- LaCoAlCmO₆ (R3): r²SCAN volume 10.8 Å³ per atom
- Sr₆Lu₁₇AgO₃₂ (Pm): HSE volume 13.8 Å³ per atom
- LiTl2VCl6 (P-3m1): r2SCAN+U+rVV10 volume 24.0 Å³ per atom
- Tl₂HgSnS₄ (I4̄2m): HSEsol volume 25.1 Å³ per atom
- ε-triiron nitride: GGA-PBE volume 10.1 Å³ per atom [measured: volume 10.58 Å³/atom (diffraction)]
- Fe2OBr4 (P-1): r2SCAN+U+rVV10 volume 28.4 Å³ per atom
- K₂FeIO₆ (P3̄m1): r²SCAN volume 12.6 Å³ per atom
- BaCoOS (Cmcm): r²SCAN volume 19.2 Å³ per atom